rhombohedral BaBiO3, -1.6% [0001] uniaxial strain | r²SCAN | energy relative to the unstrained cell 1.781 meV/atom | uniaxial stress, positive in tension -2.161 GPa
ZrTiAg (#129) | vdW-DF2 | formation energy -0.1 eV/atom
PbSnSSe (#160), P = 2 GPa | r²SCAN | volume 26 Å³/atom
SiBiTe3 (#148) | HSE06+D3(BJ) | calculated band gap 1.0 eV [observed: band gap = 0.25 eV (infrared absorption edge)]